Computed values

- ordered Cd0.25Zn0.75S0.875Se0.125 (Cm), +0.75% biaxial strain in the (010) plane: DFT-PBEsol unit-cell edge length a 26.75 Å, b-axis length 3.855 Å, unit cell dimension c 6.773 Å, mass density 4.524 g/cm3, average nearest-neighbor distance ⟨d_NN⟩ 2.360 Å, smallest first-neighbour distance of sulfur 2.316 Å
- AuCdCuLa (F-43m), at 2 GPa: DFT-PBEsol unit-cell edge length a 6.906 Å, mass density 10.32 g/cm3, average nearest-neighbor distance ⟨d_NN⟩ 2.990 Å, smallest first-neighbour distance of cadmium 2.990 Å, longest Cd–X distance (X = first-shell neighbor) 2.990 Å, ΔV/V_0 -2.219 %
- MnAsP4 (Pna21): DFT-PBE unit-cell edge length a 9.739 Å, b-axis length 5.579 Å, unit cell dimension c 7.034 Å
- N7Ti3Zr4 (C2/m), -2% biaxial strain in the (001) plane: DFT-PBEsol unit-cell edge length a 13.39 Å, b-axis length 3.054 Å, unit cell dimension c 7.741 Å, mass density 6.846 g/cm3, average nearest-neighbor distance ⟨d_NN⟩ 2.137 Å, smallest first-neighbour distance of titanium 2.092 Å
- AgMgP (P-62m): DFT-PBE unit-cell edge length a 6.842 Å, unit cell dimension c 3.943 Å, mass density 5.085 g/cm3, average nearest-neighbor distance ⟨d_NN⟩ 2.637 Å
- Ag2CuGa (P4/mmm), at 16 GPa: DFT-PBEsol unit-cell edge length a 3.817 Å, mass density 10.70 g/cm3, average nearest-neighbor distance ⟨d_NN⟩ 2.664 Å, average Ga-site bond length (12 nearest neighbors) 2.676 Å
- ordered SnS0.5Te0.25Se0.25 (Pm), +2.4% biaxial strain in the (001) plane: rVV10 unit-cell edge length a 4.812 Å, b-axis length 4.326 Å, unit cell dimension c 11.52 Å, mass density 5.164 g/cm3, average nearest-neighbor distance ⟨d_NN⟩ 2.750 Å, smallest first-neighbour distance of sulfur 2.669 Å
- MoSi3C4 (Cm), -1% uniaxial strain along [001]: DFT-PBE unit-cell edge length a 20.85 Å, b-axis length 3.160 Å, unit cell dimension c 5.469 Å, mass density 4.250 g/cm3, average nearest-neighbor distance ⟨d_NN⟩ 1.908 Å, smallest first-neighbour distance of carbon 1.857 Å
- CaCdGe2Li4 (R-3m), -2% biaxial strain in the (0001) plane: DFT-PBE unit-cell edge length a 4.539 Å, unit cell dimension c 23.82 Å, mass density 3.815 g/cm3, average nearest-neighbor distance ⟨d_NN⟩ 2.707 Å, smallest first-neighbour distance of lithium 2.606 Å, longest Li–X distance (X = first-shell neighbor) 3.274 Å
- CGe2Pb2Ta (P3m1), at 0.5 GPa: DFT-PBE unit-cell edge length a 3.358 Å, unit cell dimension c 13.97 Å, mass density 9.159 g/cm3, average nearest-neighbor distance ⟨d_NN⟩ 2.507 Å, smallest first-neighbour distance of lead 2.315 Å, longest Pb–X distance (X = first-shell neighbor) 3.358 Å
- B2 HfCo (Pm-3m): DFT-PBEsol (remark: not the ground state) unit-cell edge length a 3.108 Å, mass density 13.13 g/cm3, average nearest-neighbor distance ⟨d_NN⟩ 2.692 Å; vs experiment: a = 3.164 Å (CsCl type)
- O6Pb2SnTi (P4mm), -2% uniaxial strain along [110]: rVV10 unit-cell edge length a 3.864 Å, unit cell dimension c 9.738 Å, mass density 7.734 g/cm3, average nearest-neighbor distance ⟨d_NN⟩ 2.065 Å, smallest first-neighbour distance of tin 1.971 Å, longest Sn–X distance (X = first-shell neighbor) 2.072 Å
- N3NbTa2 (P-6): DFT-PBEsol unit-cell edge length a 5.184 Å, unit cell dimension c 2.895 Å, mass density 12.24 g/cm3, average nearest-neighbor distance ⟨d_NN⟩ 2.073 Å, smallest first-neighbour distance of niobium 2.165 Å, longest Nb–X distance (X = first-shell neighbor) 2.165 Å
- ordered Hf0.5Ti0.5WO4 (Cmm2), -1.5% biaxial strain in the (001) plane: DFT-PBE unit-cell edge length a 6.755 Å, b-axis length 6.776 Å, unit cell dimension c 6.035 Å, mass density 8.681 g/cm3, average nearest-neighbor distance ⟨d_NN⟩ 1.982 Å, smallest first-neighbour distance of titanium 1.973 Å
- silver chloride (P63mc): DFT-PBE unit-cell edge length a 4.300 Å, unit cell dimension c 6.925 Å, mass density 4.292 g/cm3, average nearest-neighbor distance ⟨d_NN⟩ 2.618 Å; vs experiment: AgCl (face centered cubic, Fm-3m): density 5.56 g/cm³
- ordered GaP0.4As0.4Sb0.2 (R3m), -2.4% biaxial strain in the (10-10) plane: DFT-PBE unit-cell edge length a 4.085 Å, unit cell dimension c 48.66 Å, mass density 4.932 g/cm3, average nearest-neighbor distance ⟨d_NN⟩ 2.413 Å, smallest first-neighbour distance of antimony 2.559 Å, longest Sb–X distance (X = first-shell neighbor) 2.634 Å
- Hf2Se8SiZr (Amm2), at 0.5 GPa: PBE+D3(BJ) unit-cell edge length a 5.220 Å, b-axis length 7.418 Å, unit cell dimension c 15.06 Å, mass density 6.310 g/cm3, average nearest-neighbor distance ⟨d_NN⟩ 2.516 Å, smallest first-neighbour distance of hafnium 2.542 Å
- beryllium (P63/mmc), +1.6% biaxial strain in the (0001) plane: DFT-PBEsol unit-cell edge length a 2.293 Å, unit cell dimension c 3.560 Å, mass density 1.846 g/cm3, average nearest-neighbor distance ⟨d_NN⟩ 2.218 Å, smallest first-neighbour distance of beryllium 2.218 Å, longest Be–X distance (X = first-shell neighbor) 2.293 Å; vs experiment: unstrained Be (hcp, P63/mmc): a = 2.286, c = 3.589 Å (single crystal, 300 K, single-crystal energy-dispersive XRD), density 1.8 g/cm³ (293 K)
- C6HfNbTa4 (P3m1), -2.4% uniaxial strain along [11-20]: DFT-PBEsol unit-cell edge length a 3.153 Å, unit cell dimension c 15.59 Å, mass density 13.40 g/cm3, average nearest-neighbor distance ⟨d_NN⟩ 2.210 Å, smallest first-neighbour distance of hafnium 2.253 Å, longest Hf–X distance (X = first-shell neighbor) 2.286 Å
- CoNi3Ge2Si2 (Pm), -1.5% uniaxial strain along [010]: DFT-PBEsol unit-cell edge length a 5.293 Å, b-axis length 3.229 Å, unit cell dimension c 5.774 Å, mass density 7.344 g/cm3, average nearest-neighbor distance ⟨d_NN⟩ 2.285 Å, smallest first-neighbour distance of cobalt 2.274 Å
- rock-salt HfN (Fm-3m): DFT (r2SCAN) unit-cell edge length a 4.511 Å, mass density 13.93 g/cm3, average nearest-neighbor distance ⟨d_NN⟩ 2.256 Å, smallest first-neighbour distance of hafnium 2.256 Å, longest Hf–X distance (X = first-shell neighbor) 2.256 Å; vs experiment: a = 4.54 Å (rock-salt), density 14 g/cm³ (theoretical density)
- WV2O6 (P42/mnm): PBE+U unit-cell edge length a 4.690 Å, unit cell dimension c 9.214 Å; vs experiment: a = 4.633 Å (295 K, powder X-ray diffraction)
- ordered SnS0.375Se0.375Te0.25 (Pm), +1.5% uniaxial strain along [100]: rev-vdW-DF2 unit-cell edge length a 4.664 Å, b-axis length 4.166 Å, unit cell dimension c 23.11 Å, mass density 5.687 g/cm3, average nearest-neighbor distance ⟨d_NN⟩ 2.750 Å, smallest first-neighbour distance of selenium 2.765 Å
- CrCsF7Rb2 (P4/mbm): PBE+U unit-cell edge length a 8.425 Å, unit cell dimension c 5.986 Å
- Ba2LaO6Sb (R-3), -2% biaxial strain in the (0001) plane: DFT-PBE unit-cell edge length a 6.061 Å, unit cell dimension c 15.31 Å, mass density 6.455 g/cm3, average nearest-neighbor distance ⟨d_NN⟩ 2.194 Å, smallest first-neighbour distance of barium 2.735 Å, longest Ba–X distance (X = first-shell neighbor) 2.735 Å
- TiSi3O8 (C2), at 9 GPa: DFT-PBEsol unit-cell edge length a 6.596 Å, b-axis length 6.458 Å, unit cell dimension c 6.298 Å, mass density 3.221 g/cm3, average nearest-neighbor distance ⟨d_NN⟩ 1.635 Å, average Ti-site bond length (4 nearest neighbors) 1.805 Å
- Pb2HfNbO6 (P4/mmm): DFT-PBEsol unit-cell edge length a 4.071 Å, unit cell dimension c 8.158 Å, mass density 9.601 g/cm3, average nearest-neighbor distance ⟨d_NN⟩ 2.194 Å, smallest first-neighbour distance of niobium 2.007 Å, longest Nb–X distance (X = first-shell neighbor) 2.036 Å
- InSbNi2O6 (R3), +2% biaxial strain in the (0001) plane: DFT-PBEsol unit-cell edge length a 5.307 Å, unit cell dimension c 13.66 Å, mass density 6.727 g/cm3, average nearest-neighbor distance ⟨d_NN⟩ 2.037 Å, smallest first-neighbour distance of oxygen 2.015 Å, longest O–X distance (X = first-shell neighbor) 2.284 Å; vs experiment: unstrained InSbNi2O6 (trigonal corundum-related Ni3TeO6 type, R3): a = 5.217, c = 14.017 Å (295 K, hexagonal setting, X-ray powder diffraction)
- ordered In1.5Al0.5O3 (R3), -0.8% biaxial strain in the (0001) plane: DFT-PBE unit-cell edge length a 5.348 Å, unit cell dimension c 14.36 Å, mass density 6.545 g/cm3, average nearest-neighbor distance ⟨d_NN⟩ 2.009 Å, smallest first-neighbour distance of oxygen 1.926 Å, longest O–X distance (X = first-shell neighbor) 2.301 Å
- Al2GaNi (P42/mnm): DFT-PBE unit-cell edge length a 6.223 Å, unit cell dimension c 6.512 Å
- AuO10V4 (C2/m): PBE+U unit-cell edge length a 20.37 Å, b-axis length 3.675 Å, unit cell dimension c 9.940 Å, angle between the a and c axes of the conventional cell 95.00 °
- GeSbSe (Pnna): PBE+D3(BJ) unit-cell edge length a 5.378 Å, b-axis length 10.79 Å, unit cell dimension c 11.89 Å, mass density 5.262 g/cm3, average nearest-neighbor distance ⟨d_NN⟩ 2.488 Å, smallest first-neighbour distance of selenium 2.396 Å